Computed values

crystal	symmetry	theory	remark	result	lab value
rhombohedral Hg4SeTe3	R3m, #160	PBE	doubtful	elastic stiffness coefficient c44 11.03 GPa; Hill-averaged Poisson ratio 0.350; aggregate compressional wave velocity VP 2.630 km s⁻¹; vt (polycrystal) 1.262 km s⁻¹; Debye temperature from elastic constants 128.8 K	-
rhombohedral Eu2TeSe	R-3m, #166	SevenNet-0 (machine-learned potential)	-	elastic stiffness coefficient c44 28.26 GPa; Hill-averaged Poisson ratio 0.258; aggregate compressional wave velocity VP 3.095 km s⁻¹; vt (polycrystal) 1.768 km s⁻¹; Debye temperature from elastic constants 183.6 K	-
trigonal Ta2NbMoCo8	P3m1, #156	PET-OMat-S (machine-learned potential)	-	elastic stiffness coefficient c44 79.80 GPa	-
InBiNi2O6	R3	CHGNet 0.3.0 (machine-learned potential)	-	elastic stiffness coefficient c44 42.83 GPa; Hill-averaged Poisson ratio 0.323; aggregate compressional wave velocity VP 4.332 km s⁻¹; vt (polycrystal) 2.213 km s⁻¹; Debye temperature from elastic constants 322.5 K	-
hexagonal CaY6Li	P-6m2, #187	PET-MAD-S 1.6 (machine-learned potential)	-	elastic stiffness coefficient c44 11.89 GPa	-
tetragonal zirconium silicon telluride (ZrSiTe)	P4/nmm, #129	PET-MAD-S 1.6 (machine-learned potential)	doubtful: it relaxed to a cell whose proportions differ from the given one's by over 8%	elastic stiffness coefficient c44 18.27 GPa; Hill-averaged Poisson ratio 0.171; aggregate compressional wave velocity VP 3.442 km s⁻¹; vt (polycrystal) 2.169 km s⁻¹; Debye temperature from elastic constants 249.1 K	-
rhombohedral InGa4P2As3	R3m, #160	PET-MAD-S 1.6 (machine-learned potential)	-	elastic stiffness coefficient c44 34.47 GPa	-
rhombohedral In3Al2P2As3	R3m, #160	GFN1-xTB (tight binding)	-	elastic stiffness coefficient c44 15.53 GPa; Hill-averaged Poisson ratio 0.360; empirically estimated Vickers hardness 2.894 GPa; aggregate compressional wave velocity VP 4.349 km s⁻¹; vt (polycrystal) 2.031 km s⁻¹; Debye temperature from elastic constants 234.4 K	-
α-tantalum metal	-	PBE	-	elastic stiffness coefficient c44 80.54 GPa	C44 82.6 GPa (cubic, single crystal, 298 K)
NbP	I41md	PBEsol	-	elastic stiffness coefficient c44 111.2 GPa; Hill-averaged Poisson ratio 0.262; aggregate compressional wave velocity VP 7.340 km s⁻¹; vt (polycrystal) 4.171 km s⁻¹; Debye temperature from elastic constants 552.9 K	C44 109 GPa (tetragonal non-centrosymmetric, single crystal, 77 K, ultrasound pulse-echo)
wurtzite GaN	P63mc	GFN1-xTB (tight binding)	-	elastic stiffness coefficient c44 42.42 GPa; Hill-averaged Poisson ratio 0.268; empirically estimated Vickers hardness 7.978 GPa; aggregate compressional wave velocity VP 5.579 km s⁻¹; vt (polycrystal) 3.139 km s⁻¹; Debye temperature from elastic constants 442.6 K	C44 105 GPa (wurtzite), Poisson's ratio 0.18 (single crystal, 298 K), Vickers hardness 12 GPa, longitudinal speed of sound 7.8 km/s (from the single-crystal elastic constants), transverse speed of sound 4.44 km/s (from the single-crystal elastic constants), Debye temperature 600 K (wurtzite)
hexagonal Ta2Al3C4	P6_3/mmc, #194	MACE-MPA-0 (machine-learned potential)	-	elastic stiffness coefficient c44 125.5 GPa; Hill-averaged Poisson ratio 0.274; aggregate compressional wave velocity VP 7.082 km s⁻¹; vt (polycrystal) 3.949 km s⁻¹; Debye temperature from elastic constants 584.0 K	-
trigonal InGa4AlN6	P3m1, #156	PET-OMAD-S (machine-learned potential)	-	elastic stiffness coefficient c44 73.68 GPa; Hill-averaged Poisson ratio 0.278; empirically estimated Vickers hardness 13.43 GPa; aggregate compressional wave velocity VP 7.013 km s⁻¹; vt (polycrystal) 3.890 km s⁻¹; Debye temperature from elastic constants 565.3 K	-
fcc titanium	-	revPBE	-	elastic stiffness coefficient c44 58.30 GPa	-
tetragonal HfZrCrN3	I4mm, #107	MACE-MPA-0 (machine-learned potential)	-	elastic stiffness coefficient c44 72.15 GPa; Hill-averaged Poisson ratio 0.316; aggregate compressional wave velocity VP 6.441 km s⁻¹; vt (polycrystal) 3.342 km s⁻¹; Debye temperature from elastic constants 499.1 K	-
tetragonal EuHfO2S	P4/mmm, #123	MACE-MPA-0 (machine-learned potential)	-	elastic stiffness coefficient c44 26.22 GPa; Hill-averaged Poisson ratio 0.279; aggregate compressional wave velocity VP 4.722 km s⁻¹; vt (polycrystal) 2.615 km s⁻¹; Debye temperature from elastic constants 335.3 K	-
CSi2	I-4m2	GFN1-xTB (tight binding)	-	elastic stiffness coefficient c44 111.0 GPa; Hill-averaged Poisson ratio 0.256; empirically estimated Vickers hardness 13.36 GPa; aggregate compressional wave velocity VP 10.11 km s⁻¹; vt (polycrystal) 5.787 km s⁻¹; Debye temperature from elastic constants 788.8 K	-
Cu2ZnHfSe4	I-42m	PET-MAD-S 1.6 (machine-learned potential)	-	elastic stiffness coefficient c44 21.17 GPa; Hill-averaged Poisson ratio 0.395	-
trigonal LuCu2InO4	P-3m1, #164	MACE-MPA-0 (machine-learned potential)	-	elastic stiffness coefficient c44 17.94 GPa; Hill-averaged Poisson ratio 0.363; aggregate compressional wave velocity VP 4.911 km s⁻¹; vt (polycrystal) 2.279 km s⁻¹; Debye temperature from elastic constants 312.4 K	-
Ir2NiSi6	P-3m1	PET-OMat-S (machine-learned potential)	-	elastic stiffness coefficient c44 39.03 GPa	-
hexagonal copper(II) oxide (CuO)	P6_3mc, #186	MACE-MPA-0 (machine-learned potential)	doubtful: it relaxed to a cell whose proportions differ from the given one's by over 8%	elastic stiffness coefficient c44 15.95 GPa; Hill-averaged Poisson ratio 0.464; aggregate compressional wave velocity VP 5.047 km s⁻¹; vt (polycrystal) 1.310 km s⁻¹; Debye temperature from elastic constants 197.0 K	CuO (C2/c): Poisson's ratio 0.31 (polycrystal, measured elastic data extrapolated to full density), Debye temperature 390 K (calorimetric, low-temperature heat capacity)
Cu2InAlO4	P-3m1	MACE-MPA-0 (machine-learned potential)	-	elastic stiffness coefficient c44 23.83 GPa; Hill-averaged Poisson ratio 0.352; aggregate compressional wave velocity VP 5.763 km s⁻¹; vt (polycrystal) 2.755 km s⁻¹; Debye temperature from elastic constants 400.0 K	-
tetragonal Fe4CoPtNi2	P4/mmm, #123	EAM (force field)	-	elastic stiffness coefficient c44 94.43 GPa	-
beta-tin(IV) nitride	-	MACE-MPA-0 (machine-learned potential)	-	elastic stiffness coefficient c44 27.86 GPa	-